When ZrMoSi4 (P2) is calculated with MACE-MPA-0 (machine-learned potential), the wavenumber of the lowest-lying optical phonon at the Brillouin zone centre (negative if imaginary) is 122.8 cm-1.
When zinc-blende lithium bromide is calculated with PBEsol, the polycrystalline shear modulus in the Voigt-Reuss-Hill approximation is 6.16 GPa, the Hill-averaged Young's modulus is 16.84 GPa, the E − E_rocksalt is 18.49 meV per atom, the polycrystalline Poisson's ratio ν (Hill average) is 0.367 and the isotropic aggregate VP is 3.151 km s⁻¹. Experiment gives LiBr (Fm-3m) a Poisson's ratio of 0.256 (298 K, isotropic value quoted from compiled elastic data). Experiment gives LiBr (NaCl structure, Fm-3m) a Young's modulus of 37.67 GPa (polycrystal, 298 K, Voigt-Reuss-Hill average of single-crystal constants, from single-crystal elastic constants) and a longitudinal speed of sound of 3.622 km/s (polycrystal, derived from elastic constants and density, VRH average). Experiment gives LiBr (rock salt, Fm-3m) a shear modulus of 15.06 GPa (295 K, Hill average of single-crystal elastic constants, ultrasonic pulse).